First-principles data

With PET-OMAD-S+D3(BJ) (machine-learned potential), we obtain for CdSiN<sub>2</sub> [I-42d, tetragonal] (remark: without LO-TO splitting) a top optical phonon of 900 cm⁻¹.
With DFT (PBEsol), we obtain for AgCu<sub>2</sub>VSe<sub>4</sub> (silver copper vanadium selenide) [P-42m, tetragonal] (remark: without LO-TO splitting) a top optical phonon of 338 cm⁻¹.
With mBEEF, we obtain for intermetallic FeIr<sub>7</sub> [Fm-3m, cubic] (remark: not the ground state) a volume of 13.5 Å³ per atom.
With DFT (r2SCAN), we obtain for InAl<sub>6</sub>Sb<sub>3</sub>As<sub>4</sub> [C2/m, monoclinic] (under an applied pressure of 2 GPa) (remark: without LO-TO splitting) a top optical phonon of 282 cm⁻¹.
Calculations on InPS<sub>4</sub> [I-4, tetragonal] (uniaxially strained by +1.5% along [001]) with hybrid DFT (HSE06) yield a calculated band gap of 3.54 eV. When unstrained InPS4 (I-4) is measured, the band gap is 3.44 eV.
With DFT (PBEsol), we obtain for Nb4SiGeC2 [P-6m2] a volume of 13.9 Å³ per atom.
Calculations on GeSiCSn [P-4m2, tetragonal] with r2SCAN+rVV10 yield a volume of 18.1 Å³ per atom.
With DFT (PBEsol), we obtain for Ga<sub>3</sub>PAs<sub>2</sub> [P3m1, trigonal] (uniaxially strained by +1% along [0001]) an energy relative to the unstrained cell of 0.807 meV/atom and a uniaxial stress, positive in tension of 1.397 GPa.
With HISS, we obtain for LiRu<sub>2</sub>Si (lithium ruthenium silicide) [Fm-3m, cubic] a calculated band gap of 0.00 eV.
Calculations on intermetallic Zr<sub>2</sub>Ag [Immm, orthorhombic] with DFT (r2SCAN) yield a density of 7.544 g/cm³, a mean distance to the nearest neighbour of 3.024 Å, a lattice constant a of 3.257 Å, a lattice constant b of 3.262 Å, a lattice constant c of 12.03 Å and a mean distance from the Ag site to its 12 nearest neighbours of 3.103 Å.
With DFT (r2SCAN), we obtain for L12 PtPd<sub>3</sub> [Pm-3m, cubic] a lattice constant a of 3.912 Å, a density of 14.27 g/cm³, a mean distance to the nearest neighbour of 2.766 Å and a shortest distance from Pt to another atom of 2.766 Å.
Calculations on PNO<sub>2</sub>F<sub>6</sub> [Cmmm, orthorhombic] (under an applied pressure of 1 GPa) with HSE06+D3 (remark: doubtful: two programs disagree under rVV10) yield a lattice constant b of 6.862 Å and a change in volume of -4.843 %.